Computed values

Compound  Symmetry  System  Functional  Mean atomic volume [Å3/atom]  measured
HfN  P6<sub>3</sub>/mmc  -  DFT-PBEsol  11.8  HfN (Fm-3m): volume = 11.53 Å³/atom (diffraction)
B1 CaO  -  pressure: 0.5 GPa  DFT-PBE  14.0  CaO (Fm-3m) at ambient pressure: volume = 13.95 Å³/atom (298 K, diffraction)
W2Mo2SSe7  P3m1  -  PBE+D3(BJ)  19.5  -
AgIn<sub>3</sub>O<sub>2</sub>  R-3m  -  DFT-PBEsol  21.1  -
Hf<sub>2</sub>TiNbN<sub>4</sub>  Pmn2<sub>1</sub>  biaxial ε<sub>∥</sub> = -2%, (001) plane  PET-OMAD-S (machine-learned potential)  10.4  -
VWGe2Si2  P4/mmm  -2% biaxial strain in the (001) plane  DFT-r2SCAN  13.4  -
NaCl-type SnS  -  -  DFT (LDA)  23.1  volume = 24.39 Å³/atom (diffraction)
KSn2Cl5  I4/mcm  -  DFT (LDA)  24.3  -